At the MS2 level, the orthorhombic osmium diboride(100) surface (Pmmn, No. 59) (5.7 Å thin film) shows a work function of 5.14 eV.

At the RPBE level, a (100) slab of Pt$_2$GeSi (~8 Å slab cut parallel to {110} of the tetragonal parent structure, with Pd occupying the outermost Ge sites) shows a work function of 4.76 eV.

According to DFT (PBE), the (100) surface of FeCo4 (C2/m) (7.1 Å film) has a work function of 4.20 eV.

At the DFT-LDA level, the tetragonal cupric oxide(101) surface (P4$_2$/mmc, No. 131) (7.7 Å thin film) shows a work function of 5.85 eV. As measured, CuO (C2/c) has a work function of 5.34 eV (photoemission).

According to DFT (PBEsol), the monoclinic VTiSi$_4$(001) surface (P2/c, No. 13) (8.1 Å thin film) has a work function of 4.21 eV.

According to DFT (r2SCAN), the nickel(111) surface (6.0 Å thin film) has a work function of 4.84 eV. Experiment gives it a work function of 5.35 eV (fcc, single crystal, (111) face, photoemission).

At the PBE+D3(BJ) level, a two-dimensional (2D) nanosheet of monoclinic SnTiSe$_4$ (C2/m, No. 12) (2-layer slab) shows a work function of 5.73 eV.

According to DFT (PBEsol), the (10-10) surface of TiMoN2 (P-3m1) (9.8 Å film) has a work function of 4.28 eV.

At the DFT (PBEsol) level, the (0001) surface of hcp Tc (P63/mmc) (17.6 Å film) shows a work function of 4.82 eV. In the lab, Tc (P63/mmc) shows a work function of 4.88 eV (polycrystal).

According to DFT (PBEsol), the MnP-type iridium monosilicide(100) surface (Pnma, No. 62) (11.1 Å thin film) has a work function of 5.03 eV. Experiment gives IrSi (Pnma) a work function of 5.08 eV (photoemission in UHV).

According to DFT-LDA, a two-dimensional (2D) nanosheet of Td-tungsten ditelluride (2-layer slab) (remark: doubtful: the result may have an error that comes from the set-up or the analysis) has a work function of 4.66 eV. In experiments on WTe2 (Pmn21), the work function is 4.9 eV ((001) face, laser ARPES).

At the DFT (PBEsol) level, the B1 yttrium nitride(110) surface (5.2 Å thin film) shows a work function of 2.89 eV.

According to WC, the hexagonal manganese bismuth(10$\bar{1}$0) surface (P6$_3$/mmc, No. 194) (14.9 Å thin film) has a work function of 4.30 eV.

According to DFT (PBE), the orthorhombic Cu$_2$MoTi(100) surface (Pmn2$_1$, No. 31) (6.6 Å thin film) has a work function of 4.50 eV.

According to DFT (PBEsol), a (0001) slab of Cd$_3$Th (t ≈ 10 Å, outermost Cd atoms replaced with Ag) has a work function of 3.73 eV.

According to AM05, the (10-10) surface of Li2RhPtGa4 (R-3m) (3.8 Å film) has a work function of 3.41 eV.